When IrPd2Ni5Si8 (space group Pm) (-0.75% uniaxial strain along [100]) is calculated with PET-OMAD-S (machine-learned potential), the volume is 12.8 Å³ per atom.
When CoPtSi2 (space group P2_1, #4) (+1.5% biaxial strain in the (010) plane) is calculated with GGA-PBEsol, the volume is 12.6 Å³ per atom.
We ran PBE0 on SiO2 (space group C2, #5) and found that its calculated smallest direct gap is 8.299 eV. Experimentally, SiO2 (P42/mnm) has an optical gap of 8.75 eV (single crystal, 290 K, optical absorption threshold).
We ran PBE+U on NaMgCrF6 (space group P321) and found that its volume is 12.3 Å³ per atom.
We ran PET-MAD-S 1.6 (machine-learned potential) on ZrTi4N5 (space group Immm, #71) (at 1.5 GPa) and found that its volume is 10.1 Å³ per atom.
We ran HSE06@PBE on SnSiS2F2 (space group Pmn2_1, #31) and found that its calculated band gap is 1.93 eV.
We ran MACE-MPA-0 (machine-learned potential) on K2MnPI (space group Ima2, #46) (+3% biaxial strain in the (100) plane) (remark: not the ground state) and found that its energy relative to the unstrained cell is 6.342 meV/atom and its mean in-plane stress, positive in tension is 0.948 GPa.
We ran SevenNet-l3i5 (machine-learned potential) on In2AuSb3 (space group P-3m1) and found that its lowest optical phonon at the zone centre (negative if imaginary) is 21.15 cm⁻¹.